Q: What does LDA give for MnVNP in Cc (+0.8% biaxial strain in the (001) plane)?
A: The strain energy Es is 0.995 meV/atom and the average of the two in-plane principal stresses (tension taken as positive) is 1.923 GPa.

Q: What does PBEsol give for Hf4ZrN5 in R-3m (-1.5% (0001) biaxial strain)?
A: The average volume per atom is 11.2 Å3/atom.

Q: What does rSCAN give for Al2PAs in R3m?
A: The conduction-band effective mass is 0.32 m0.

Task: estimate the PBEsol result for ZrTiO4 in Pc (+0.75% uniaxial strain parallel to [100]).
Answer: a 4.988 Å, b 4.941 Å, cell parameter along the c axis 5.333 Å, density ρ 5.166 g/cm^3, average nearest-neighbor distance 1.915 Å and d_min(Ti–first shell) 1.837 Å
In the lab, unstrained ZrTiO4 (orthorhombic, Pbcn) shows a density of 5.15 g/cm³ (theoretical density from unit cell).

Q: What does PBE give for geikielite (MgTiO3) in R-3?
A: The C33 is 255.0 GPa, the C44 is 73.03 GPa, the VRH Poisson's ratio is 0.277, the aggregate compressional wave velocity VP is 8.472 km s⁻¹, the polycrystalline transverse sound velocity is 4.704 km s⁻¹ and the elastic Debye temperature θD is 711.8 K.
Experimentally, MgTiO3 (R-3) has a longitudinal speed of sound of 8.38 km/s (ilmenite structure, polycrystal), a transverse speed of sound of 4.49 km/s (ilmenite structure, polycrystal) and a Debye temperature of 687 K (from elastic constants, from the density and sound velocities measured by Liebermann).

Q: What does PET-OMat-S (machine-learned potential) give for TiSiC2 in R3m?
A: The C44 is 30.06 GPa and the VRH Poisson's ratio is 0.329.

Q: What does HSE06@PBE give for rutile HfO2 in P4_2/mnm (+2% (001) biaxial strain)?
A: The calculated Eg^dir is 5.610 eV.
When unstrained HfO2 (monoclinic, P21/c) is measured, the smallest direct gap is 5.61 eV (powder, 300 K, diffuse reflectance).

Q: What does PBEsol give for Cs2Pb2Br3I3 in Pmm2 (remark: doubtful: it includes the strain energy of another functional's geometry)?
A: The E_form is -1.27 eV/atom.